First-principles data

formula, space group, case, observed, theory, remark, highest zone-center phonon frequency [cm-1]
rocksalt VC, -, -, -, DFT-LDA, without LO-TO splitting, 577
GeSi3, Pmn2_1, -0.75% biaxial strain in the (001) plane, "Si0.75Ge0.25 (diamond-type random alloy, Fd-3m): highest zone-centre phonon 502 cm⁻¹ (film, 300 K, Raman scattering)", DFT-LDA, without LO-TO splitting, 510